Ca4Rh3CuH12 [Im-3m, #229] was studied in r2SCAN, where its cell volume per atom equals 10 Å^3/atom.
SrZrAs [I4/mmm] was studied in r2SCAN+rVV10, where its cell volume per atom equals 26 Å^3/atom.
Within r2SCAN, ThCr2Si2-type PrNi2As2 [I4/mmm] is found to have a cell volume per atom of 17 Å^3/atom.
CaAgAsO4 [Cmcm, #63] was studied in r2SCAN, where its cell volume per atom equals 14 Å^3/atom.
Within r2SCAN+D3, SrCd2BrCl5 [P3m1, #156] is found to have a cell volume per atom of 28 Å^3/atom.
Within r2SCAN+D4, SiHBr [Pmmn, #59] is found to have a cell volume per atom of 24 Å^3/atom.
Sc2NS [P63/mmc] was studied in r2SCAN+rVV10, where its cell volume per atom equals 14 Å^3/atom.
CaNiGa3Ge [I4mm, #107] was studied in r2SCAN, where its cell volume per atom equals 18 Å^3/atom.
Pt3Au4Sn7 [R-3m, #166] was studied in r2SCAN+rVV10, where its cell volume per atom equals 22 Å^3/atom.
When NbTe2 (C2/m) is measured, the volume is 26.20 Å³/atom (diffraction). 1T-NbTe2 was studied in r2SCAN+rVV10, where its cell volume per atom equals 27 Å^3/atom.
Experiment gives LiCoO2 (R-3m) a volume of 8.04 Å³/atom (298 K, diffraction). LiCoO2 [R3m] (no spin) was studied in r2SCAN+U, where its cell volume per atom equals 8 Å^3/atom.
Lu2(NO2)Cl5 [P1] was studied in rev-vdW-DF2, where its cell volume per atom equals 24 Å^3/atom.
Within r2SCAN+rVV10, RaGe2Br6 [R3, #146] is found to have a cell volume per atom of 36 Å^3/atom.
CsBSe2 [C2/c] was studied in r2SCAN, where its cell volume per atom equals 30 Å^3/atom.
TlInSn2S4 [C2/m] was studied in r2SCAN+rVV10, where its cell volume per atom equals 24 Å^3/atom.
Sr3OI3Br [P-1, #2] was studied in r2SCAN+rVV10, where its cell volume per atom equals 33 Å^3/atom.
Na2CdZnP2 [Pmmn, #59] was studied in HSE06, where its cell volume per atom equals 22 Å^3/atom.
Within r2SCAN, Mo2ReAlSi5 [I4mm, #107] is found to have a cell volume per atom of 13 Å^3/atom.
TlAg(CN)2 [P4/mmm, #123] was studied in r2SCAN, where its cell volume per atom equals 21 Å^3/atom.
Within r2SCAN, PdPtBe [P4/mmm, #123] is found to have a cell volume per atom of 13 Å^3/atom.
Within r2SCAN+rVV10, Ag2InRhF8 [P2, #3] is found to have a cell volume per atom of 15 Å^3/atom.
W2Te3O15 [R-3c, #167] was studied in r2SCAN, where its cell volume per atom equals 12 Å^3/atom.
Within r2SCAN+rVV10, CaSnSe2 [R-3m, #166] is found to have a cell volume per atom of 27 Å^3/atom.
Experiment gives KI (Fm-3m) a volume of 44.09 Å³/atom (diffraction). Within vdW-DF3-opt2, KI [Pm-3m, #221] is found to have a cell volume per atom of 38 Å^3/atom.
Within r2SCAN, ZrTiSn [P63/mmc] is found to have a cell volume per atom of 20 Å^3/atom.
La2SiTe [R-3m, #166] was studied in r2SCAN+rVV10, where its cell volume per atom equals 32 Å^3/atom.
Within r2SCAN, Cu4TiSe4 [P-43m, #215] is found to have a cell volume per atom of 20 Å^3/atom.
Li3(N3)Br2 [C2/m] was studied in r2SCAN, where its cell volume per atom equals 20 Å^3/atom.
Within r2SCAN, Ba4PtS3 [Pm-3m, #221] is found to have a cell volume per atom of 33 Å^3/atom.
RhPS [P213, #198] was studied in HSE06, where its cell volume per atom equals 15 Å^3/atom.
SrSnGeSe4 [P21, #4] was studied in r2SCAN+rVV10, where its cell volume per atom equals 29 Å^3/atom.
In experiments on Ca2MgWO6 (P21/c), the volume is 11.60 Å³/atom (293 K, diffraction). Ca2MgWO6 [R3, #146] was studied in r2SCAN, where its cell volume per atom equals 12 Å^3/atom.